With SevenNet-0 (machine-learned potential), we obtain for tetragonal strontium stannate in I4/mcm a heat of formation of -2.25 eV per atom.
With PBEsol, we obtain for NaScO2 in I41/amd (remark: without LO-TO splitting) a top zone-centre optical mode of 481 cm^-1.
With optB88-vdW, we obtain for HfTiZr2O8 in P-1 a computed bandgap energy of 2.54 eV.
Calculations on MnP-type platinum silicide (-1% (001) biaxial strain) with SevenNet-0 (machine-learned potential) yield an energy relative to the unstrained structure of 1.064 meV per atom and an average in-plane stress (tensile positive) of -1.127 GPa.
Calculations on Mn2TlS2 in I4/mmm with LDA yield a heat of formation of -0.55 eV per atom.
Calculations on HfSSe in P-3m1 (P-3m1-ordered, unlike-pair fraction 25%) with r2SCAN (remark: doubtful: it includes the strain energy of another functional's geometry) yield a total energy minus that of the P3m1 configuration in which 25% of pairs are unlike of -2.381 meV per atom.
Calculations on PbCdFe4Mn2 in R-3m with MACE-MPA-0 (machine-learned potential) yield a lowest zone-centre optic mode frequency (negative when imaginary) of 56.84 cm^-1.
With PBE+U, we obtain for CuGdBaSe3 in Cmcm an average volume per atom of 26.7 Å^3/atom. When it is measured, the volume is 25.84 Å³/atom (153 K, diffraction).
With PBEsol, we obtain for YAlO3 in R-3c (+1% biaxial strain in the (0001) plane, other dimensions held) a computed minimum direct band gap of 4.977 eV.
With r2SCAN, we obtain for InSc2YN4 in R3m (biaxially strained by +1.5% in the (0001) plane, cell otherwise fixed) an electron band mass of 0.46 m_e.
With MACE-MPA-0 (machine-learned potential), we obtain for Zn2HgSe3 in Immm (remark: without LO-TO splitting) a top zone-centre optical mode of 159 cm^-1.
With GFN1-xTB (tight binding), we obtain for ordered Ge0.5Si2Sn0.5C2 in P3m1 a density of electronic states g(E) within roughly 0.2 eV on either side of the Fermi level of 0.315 states/eV per atom.
Calculations on WC-type TaC in P-6m2 with r2SCAN yield a lowest zone-centre optic mode frequency (negative when imaginary) of 484.8 cm^-1.
With Tersoff (force field), we obtain for ordered Ge0.375Si0.625 in P3m1 (-1.5% (0001) biaxial strain) an average volume per atom of 20.5 Å^3/atom.
With GFN1-xTB (tight binding), we obtain for In6GaAlN8 in P3m1 (-1.5% biaxial strain in the (0001) plane) an energy relative to the unstrained structure of 3.493 meV per atom and an average in-plane stress (tensile positive) of -2.368 GPa.
Calculations on rock-salt GeC in Fm-3m with PBEsol yield a mean magnitude of the group velocity on the Fermi surface of 6.953 10⁵ m/s and a total-energy difference E − E_Cm of 449.8 meV per atom.
With PBE, we obtain for cadmium sulfide in P6_3mc (at a pressure of 4.5 GPa) a reciprocal of the direction-averaged inverse hole effective mass of 0.323 m_e. Experiment gives CdS (phase not stated) at ambient pressure a hole mass of 0.8 m_e (weighted average).
With r2SCAN+D4, we obtain for B2NP in P-6m2 a lowest zone-centre optic mode frequency (negative when imaginary) of -202.8 cm^-1.
Calculations on ordered MgGe0.5Sn0.5N2 in Pc with PBE+D3(BJ) yield a reciprocal of the direction-averaged inverse hole effective mass of 0.523 m_e.
Calculations on InGa3N4 in P3m1 with TPSS yield an electron band mass of 0.09 m_e.
Calculations on B2 RuAl ([111] axis strained by -3%, remaining dimensions unchanged) with SevenNet-l3i5 (machine-learned potential) (remark: without LO-TO splitting) yield a top zone-centre optical mode of 302 cm^-1.
With LDA, we obtain for ordered W0.5Mo0.5Se3 in Pmma (at a pressure of 2 GPa) a computed bandgap energy of 0.00 eV.
Calculations on ordered Ga0.25Al0.75N in Cm (-1% (001) biaxial strain) with PET-OMAD-S (machine-learned potential) yield an average volume per atom of 10.6 Å^3/atom.
With PBEsol, we obtain for Ba2ZrTiO6 in P4/mmm (-0.75% uniaxial strain along [110]) an average volume per atom of 13.6 Å^3/atom.